Mo$_{3}$SnS$_{7}$Te (space group P3m1, trigonal), +1% [1$\bar{1}$00] uniaxial strain, lateral dimensions fixed; r2SCAN+D3(BJ); computed band gap: 0.00 eV
Nb8Ga (space group Fmmm); HSE06; volume: 17.6 Å^3/atom
Pt3TeSSe4 (space group P3m1); rVV10 (remark: without LO-TO splitting); highest Γ-point phonon frequency: 269 1/cm
Zr3Cu4Ge2 (space group P-62m); HSE06; formation energy: -0.54 eV atom⁻¹
Cu$_{4}$SnGeS$_{6}$ (space group Cm, monoclinic), +3% (100) biaxial strain; PBEsol; relative change in the (100) interplanar spacing: -2.114 %
CaTiF$_{6}$ (space group Fm$\bar{3}$m, cubic); r²SCAN; volume: 17.5 Å^3/atom [measured: CaTiF6 (R-3m): volume = 16.99 Å³/atom (diffraction)]
Zn$_{4}$SSe$_{3}$ (space group P$\bar{4}$3m, cubic); PET-OMAD-S (machine-learned potential); κ$_{l}$,avg (300 K): 15.60 W m-1 K-1; isotropic average of the lattice thermal conductivity tensor at 300 K in the absence of isotopic disorder: 16.21 W m-1 K-1
NbRh2Al (space group P4/mmm); PBEsol; K$_{0}$: 229 GPa
BaAg2Sn2 (space group I4/mmm), +0.75% biaxial strain in the (100) plane; HSE06; lowest optical phonon frequency at Γ (imaginary shown as negative): 25.14 1/cm
In$_{2}$B$_{3}$N$_{5}$ (space group I$\bar{4}$m2, tetragonal), at 2 gigapascals; AM05; computed band gap: 0.65 eV
AuC2N3 (space group Cmcm), +2.4% biaxial strain in the (001) plane, other dimensions held; r2SCAN+D3(BJ) (remark: without LO-TO splitting); highest Γ-point phonon frequency: 2430 1/cm
Ca$_{2}$CdSi (space group Fm$\bar{3}$m, cubic); PBEsol; lowest optical phonon frequency at Γ (imaginary shown as negative): 108.7 1/cm; electron-phonon coupling parameter: 0.289; mean free path l$_{e}$ of conduction electrons at 300 K: 12.84 nm
ZrNbW$_{2}$N$_{4}$ (space group Pmm2, orthorhombic); WC; density of states within about 0.2 eV of the Fermi energy: 0.298 states/eV per atom
NaLiSc2Te4 (space group I-4); r²SCAN; static ε$_{r}$: 7.7
AgHg$_{2}$GaS$_{4}$ (space group I$\bar{4}$2m, tetragonal); HSE06; computed min. direct gap: 1.191 eV
ZrNiCuAl (space group P-6m2); optB88-vdW; computed band gap: 0.00 eV
SnGeO$_{4}$ (space group P2$_{1}$2$_{1}$2, orthorhombic); HSE06; computed band gap: 3.34 eV
Sc$_{4}$As$_{3}$S (space group Cmmm, orthorhombic); PET-MAD-S 1.6 (machine-learned potential); lowest optical phonon frequency at Γ (imaginary shown as negative): 101.7 1/cm
BiAlSe$_{3}$ (space group R3m, rhombohedral); DD-RSH-CAM; computed min. direct gap: 1.583 eV
ZrTaSnS$_{6}$ (space group P3m1, trigonal), same cell size and shape as ZrTaSnSe$_{6}$; rVV10 (remark: without LO-TO splitting); highest Γ-point phonon frequency: 321 1/cm
Cd$_{3}$Hg$_{2}$S$_{4}$Te (space group Imm2, orthorhombic); PBEsol (remark: without LO-TO splitting); highest Γ-point phonon frequency: 268 1/cm
Cd$_{2}$MgS$_{2}$Te (space group P3m1, trigonal); rSCAN; conduction-band effective mass: 0.16 m_0
GePb$_{3}$C$_{3}$Sn (space group R3m, rhombohedral); OFR2; volume: 20.7 Å^3/atom
Ta$_{2}$VSi$_{2}$Ge (space group Cmmm, orthorhombic); N12; volume: 14.9 Å^3/atom
TiRu$_{4}$Zn$_{2}$Ge (space group P4/mmm, tetragonal); PBEsol; K$_{0}$: 229 GPa
PdNiAgIn$_{2}$ (space group P3m1, trigonal); r²SCAN; c-axis resistivity–mean free path product: 9.394 10⁻¹⁶ Ω m²
CdSnS$_{3}$ (space group R$\bar{3}$, rhombohedral); r2SCAN+D3(BJ); mass per unit volume: 4.941 g/cc; mean nearest-neighbour distance: 2.543 Å; a: 6.550 Å; c: 17.76 Å; mean distance d$_{avg}$ of the 3 nearest atoms from the Cd site: 2.557 Å
CsRb$_{2}$TaTe$_{4}$ (space group I$\bar{4}$2m, tetragonal); optB88-vdW; volume: 44.1 Å^3/atom
ZrNbVN3 (space group P-3m1); PBEsol; formation energy: -1.39 eV atom⁻¹
MgHgO2 (space group R-3m); HSEsol; computed band gap: 3.07 eV
RbCN (space group Pmmn); PBEsol; volume: 25.6 Å^3/atom
Sr$_{2}$Ag$_{3}$In (space group Cm, monoclinic), same cell size and shape as Ba$_{2}$Ag$_{3}$In; BLYP; density of states within about 0.2 eV of the Fermi energy: 0.595 states/eV per atom